First-principles data

Task: estimate the r2SCAN+rVV10 result for the copper iron sulfide CuFeS2 (space group I-42d, tetragonal).
Answer: net magnetization 0.00 μB/atom

Task: estimate the LDA result for LiAl(CN2)2 (space group Pnnm, orthorhombic).
Answer: net magnetization 0.00 μB/atom

Task: estimate the PBEsol result for the niobium palladium arsenide Nb6PdAs (space group Pm-3, cubic).
Answer: net magnetization 0.00 μB/atom

Task: estimate the HSE06 result for the potassium tin chloride KSnCl3 (space group Pnma, orthorhombic).
Answer: computed E_gap 3.93 eV

Task: estimate the r2SCAN+rVV10 result for Ge3Te2I2 (space group R-3m, rhombohedral).
Answer: V/N 30.1 Å³/atom

Task: estimate the r2SCAN result for alpha-B2O3 (space group P3121, trigonal).
Answer: V/N 9.1 Å³/atom
When it is measured, the volume is 9.05 Å³/atom (diffraction).

Task: estimate the HSE06 result for Rb2CuTaS4 (space group Fddd).
Answer: computed minimum vertical gap between the valence and conduction bands 3.28 eV

Q: What does r2SCAN+rVV10, averaged at 300 K give for α-NaFeO2-type KBiS2?
A: The average effective mass of holes is 1.70 m₀.

Q: What does r2SCAN+rVV10 give for the lithium magnesium chloride LiMgCl3 (space group R3, rhombohedral)?
A: The computed minimum vertical gap between the valence and conduction bands is 6.62 eV.

Q: What does r2SCAN give for Pa4N6S (space group R-3m)?
A: The ΔHf is -2.01 eV atom⁻¹.

Q: What does HSE06 give for K2Li3InO4 (space group P-1)?
A: The computed minimum vertical gap between the valence and conduction bands is 4.17 eV.

Task: estimate the r2SCAN result for the calcium yttrium sulfide Ca2YS3 (space group P-3m1, trigonal).
Answer: V/N 22.2 Å³/atom